{"formula": "PdPtNi2", "sg": "P4/mmm", "xc": "r2SCAN meta-GGA", "lowest Γ-point phonon frequency excluding acoustic modes (imaginary reported as negative) [cm-1]": 124.1}
{"formula": "Ti2NiAl8", "sg": "P4/mmm", "xc": "HSE06 hybrid DFT", "lowest Γ-point phonon frequency excluding acoustic modes (imaginary reported as negative) [cm-1]": 133.2}
{"formula": "Cd2KCsSPo2", "sg": "Cm", "case": "ε_biax = +3.6% in the (001) plane", "xc": "DFT (PBEsol)", "E(ε) − E(0) [meV/atom]": 8.026, "mean in-plane normal stress in the tension-positive convention [GPa]": 0.957}
{"formula": "In2CF2", "sg": "P-3m1", "xc": "HSE06 hybrid DFT", "theoretical minimum vertical band gap [eV]": 0.406}
{"formula": "CoPt2Mg", "sg": "C2/m", "xc": "PBEsol+SOC", "density of states within about 0.4 eV of the Fermi energy [states/eV per atom]": 0.960, "maximum spin magnetic moment on a single atom [Bohr magnetons]": 1.804, "magnitude of the largest atomic orbital magnetic moment [Bohr magnetons]": 0.134}
{"formula": "InLi2RbBr4Cl2", "sg": "P-1", "xc": "DFT-LDA", "remark": "doubtful: it includes the strain energy of another functional's geometry", "formation enthalpy [eV per atom]": -1.65}
{"formula": "zinc blende magnesium selenide", "case": "ε_biax = -1.2% in the (111) plane", "xc": "r2SCAN meta-GGA", "E(ε) − E(0) [meV/atom]": 2.321, "mean in-plane normal stress in the tension-positive convention [GPa]": -1.148}
{"formula": "PNO", "sg": "P32", "xc": "r²SCAN0", "remark": "doubtful: it includes the strain energy of another functional's geometry", "energy difference ΔE with respect to the I212121 phase [meV/atom]": 24.26}
{"formula": "BeSrSi2As4", "sg": "I-4", "xc": "r2SCAN meta-GGA", "volume [Å³ per atom]": 22.8}
{"formula": "Zn3Cd4S5Te2", "sg": "R3m", "xc": "Stillinger-Weber (force field)", "Voigt–Reuss–Hill shear modulus [GPa]": 32.79, "isotropic Young's modulus in the Voigt–Reuss–Hill (VRH) scheme [GPa]": 86.25, "C11 [GPa]": 136.1, "C12 [GPa]": 60.03, "C13 [GPa]": 49.21, "C33 [GPa]": 115.5}
{"formula": "MgHfN2", "sg": "R-3m", "case": "-1.5% uniaxial strain along [0001], other dimensions held", "xc": "DD-PBE0", "theoretical minimum vertical band gap [eV]": 3.246}
{"formula": "V2MoRu", "sg": "Fm-3m", "xc": "r2SCAN meta-GGA", "Voigt-Reuss-Hill Poisson ratio ν_VRH": 0.295, "polycrystalline P-wave velocity [km s⁻¹]": 6.856, "polycrystalline transverse sound velocity [km s⁻¹]": 3.697, "Debye temperature from elastic constants [K]": 512.1}
{"formula": "barium fluosilicate", "sg": "Fm-3m", "case": "ε_biax = +3% in the (001) plane", "xc": "r²SCAN+D3(BJ)", "lowest Γ-point phonon frequency excluding acoustic modes (imaginary reported as negative) [cm-1]": 28.01, "mean electronic dielectric constant ε∞": 1.719, "polarization-averaged long-wavelength refractive index": 1.311, "refractive index difference ne − no": 0.006}
{"formula": "CaSr5O6", "sg": "C2/m", "xc": "DFT (PBEsol)", "remark": "doubtful: two programs disagree under PBEsol", "mean κ_lat (T = 300 K) [W m⁻¹ K⁻¹]": 5.843, "directionally averaged lattice thermal conductivity at room temperature without isotope scattering [W m⁻¹ K⁻¹]": 5.854}
{"formula": "α-zirconium", "xc": "WC", "density of states within about 0.4 eV of the Fermi energy [states/eV per atom]": 1.190}
{"formula": "Ti2Bi", "sg": "I4/mmm", "case": "+3% biaxial strain in the (100) plane, other dimensions held", "xc": "TPSS", "density of states within about 0.2 eV of the Fermi energy [states/eV per atom]": 1.251}
{"formula": "WMo2Se6", "sg": "Cm", "case": "pressurized to 1 GPa", "xc": "HSE06+D3", "remark": "without LO-TO splitting", "highest Γ-point phonon frequency [cm-1]": 364}
{"formula": "PbAtI", "sg": "Cm", "xc": "rVV10", "Voigt–Reuss–Hill shear modulus [GPa]": 7.11, "isotropic Young's modulus in the Voigt–Reuss–Hill (VRH) scheme [GPa]": 18.72, "largest normal-mode wavenumber at the simulation cell's Brillouin-zone center [cm-1]": 114.3, "excess enthalpy over a mechanical mixture of P63mc PbAt2 and P63mc PbI2 [meV/atom]": 0.543, "Voigt-Reuss-Hill Poisson ratio ν_VRH": 0.316, "hole effective mass (harmonic mean over directions) [m₀]": 0.500}
{"formula": "stibnite Sb2S3", "sg": "Pnma", "xc": "DFT-LDA", "volume [Å³ per atom]": 22.8, "lab value": "volume 24.36 Å³/atom (diffraction)"}
{"formula": "InSc2N3", "sg": "P-3m1", "case": "ε_biax = -2.4% in the (0001) plane", "xc": "LAK", "volume [Å³ per atom]": 11.7}
{"formula": "MnGe4", "sg": "Im-3m", "xc": "PBEsol+SOC", "density of states within about 0.2 eV of the Fermi energy [states/eV per atom]": 0.595, "maximum spin magnetic moment on a single atom [Bohr magnetons]": 2.397, "magnitude of the largest atomic orbital magnetic moment [Bohr magnetons]": 0.024}
{"formula": "YBa", "sg": "Cmmm", "xc": "r²SCAN+D3(BJ)", "formation enthalpy [eV per atom]": 0.31}
{"formula": "Ni2PdRu", "sg": "P4/mmm", "xc": "r²SCAN+rVV10", "remark": "doubtful: a missing or small moment may come from starting with too little spin, or none", "volume [Å³ per atom]": 12.2}
{"formula": "Sb2SnSe5", "sg": "P1", "case": "ε_biax = -2.4% in the (001) plane", "xc": "rVV10", "lowest Γ-point phonon frequency excluding acoustic modes (imaginary reported as negative) [cm-1]": 35.22}